* tetragonal Ga₂SnTe (I4̄2d, #122), (110) facet, 10.9 Å slab: DFT-LDA calculated energy gap 0.46 eV
* orthorhombic strontium diiodide (Pbca, #61), (010) facet, 22.7 Å slab: HSE calculated energy gap 4.59 eV
* V3CrAl2C2 (P3m1), (11-20) surface, 5.7 Å film: GGA-PBEsol calculated energy gap 0.00 eV
* tetragonal Li₂ZnSiS₄ (I4̄, #82), (100) facet, 11.1 Å slab: HSE calculated energy gap 4.00 eV; vs lab value: bulk Li2ZnSiS4 (orthorhombic): band gap 3.9 eV
* tetragonal PdNi₄Cu₄ (I4/mmm, #139), (100) facet, 7.6 Å slab: HSE calculated energy gap 0.00 eV
* TaCo6Ge6 (P6/mmm): HISS calculated energy gap 0.00 eV
* Ba2MnB2O6 (C2/m), (100) surface, 12.5 Å film: GGA-PBEsol (remark: not the ground state; doubtful: two programs disagree under PBEsol) calculated energy gap 1.18 eV
* tetragonal tantalum monophosphide (I4₁md, #109), (100) facet, 5.0 Å slab: GGA-PBEsol calculated energy gap 0.00 eV; vs lab value: bulk TaP (I41md): band gap 0 eV (metallic, no gap)
* TeOS (P21/m): r²SCAN+D3(BJ) calculated energy gap 1.82 eV
* tetragonal Fe₃Co₂ (I4/mmm, #139): BEEF-vdW calculated energy gap 0.00 eV
* monoclinic Hf₂ZrN (C2/m, #12): r²SCAN calculated energy gap 0.00 eV
* Sr2Pt2In (C2/c), (100) surface, 9.9 Å film: HSE calculated energy gap 0.00 eV
* tetragonal BiTeS₂O (P4/nmm, #129), (101) facet, 11.3 Å slab: HSE calculated energy gap 0.00 eV
* tetragonal ZrGa₂Al (I4̄m2, #119), (100) facet, 7.7 Å slab: r²SCAN+SOC calculated energy gap 0.00 eV
* half-Heusler ThRhSb, (110) facet, 4.7 Å slab: HSE calculated energy gap 0.98 eV
* monoclinic Ca₂Pd₂Au₃ (C2/m, #12), (001) facet, 12.8 Å slab: HSE calculated energy gap 0.00 eV
* tetragonal HfCo₂BSi (I4mm, #107): HISS calculated energy gap 0.00 eV
* orthorhombic BaMo₂F₈ (Immm, #71): HSEsol (remark: not the ground state) calculated energy gap 3.33 eV
* cubic BaF2 (Fm-3m), (110) surface, 10.9 Å film: DFT-LDA calculated energy gap 5.62 eV; vs lab value: bulk BaF2 (Fm-3m): band gap 10.6 eV (probably a direct gap, at 298 K, by two-photon absorption)
* monoclinic Ag₃Zn₃Ga₂ (C2/m, #12), (010) facet, 6.8 Å slab: DFT-LDA calculated energy gap 0.00 eV
* tetragonal NbRh₂Al₃ (P4/mmm, #123), (110) facet, 8.3 Å slab: HSE calculated energy gap 0.00 eV
* orthorhombic SrCuS₂ (Cmcm, #63): HSE calculated energy gap 0.00 eV
* NbFeSe2 (P21/c), sheet, 1 layer: HSE06+D3(BJ) calculated energy gap 0.00 eV
* HfZr3Co4Ni4Zn4 (P-43m): HSE calculated energy gap 0.00 eV